[r2SCAN+D3(BJ)] CsZn₄P₂As (P4/mmm): hole mass (harmonic mean over directions) = 0.332 m_e
[DFT-LDA] Rb₂Cu₂TeSe (Amm2): hole mass (harmonic mean over directions) = 0.448 m_e
[GGA-PBEsol] ordered In₀.₂Ga₀.₈P (R3m): hole mass (harmonic mean over directions) = 0.249 m_e, shear modulus (Hill average) = 46.93 GPa, Young's modulus (Hill average) = 117.7 GPa, elastic constant C11 = 148.9 GPa, elastic constant C12 = 47.52 GPa
[TASK] CuAl2PS2 (I-4m2): hole mass (harmonic mean over directions) = 0.914 m_e
[HSE06 hybrid DFT] CdGa2S4 (P-42m) (remark: doubtful): hole mass (harmonic mean over directions) = 0.852 m_e; vs observed: CdGa2S4 (I-4): hole mass 0.59 m_e (single crystal, 10 K, analysis of measured exciton spectra)
[TASK] MgMoO₄ (C2/c): hole mass (harmonic mean over directions) = 2.693 m_e
[SCAN] Pb₃HgSnS₅ (R3m): hole mass (harmonic mean over directions) = 0.351 m_e
[DFT-LDA] InGa₃Al₃P₇ (R3m): hole mass (harmonic mean over directions) = 0.316 m_e
[DFT-LDA] FrInTe₂ (P6₃/mmc): hole mass (harmonic mean over directions) = 0.439 m_e, shear modulus (Hill average) = 13.22 GPa, Young's modulus (Hill average) = 34.90 GPa, elastic constant C11 = 46.18 GPa, elastic constant C12 = 25.40 GPa
[r2SCAN meta-GGA] Cs₂CdMgI₂Br₄ (I4/mmm): hole mass (harmonic mean over directions) = 0.951 m_e
[r2SCAN+D3(BJ)] Rb₂In₂SiGe₃O₁₂ (P1) (remark: doubtful): hole mass (harmonic mean over directions) = 4.125 m_e
[mBEEF] Cs4Sr4P2BiAs (I4mm): hole mass (harmonic mean over directions) = 1.100 m_e, energy of mixing from Cs2Sr2PAs and Cs2Sr2PBi in the P4mm structure = 1.785 meV/atom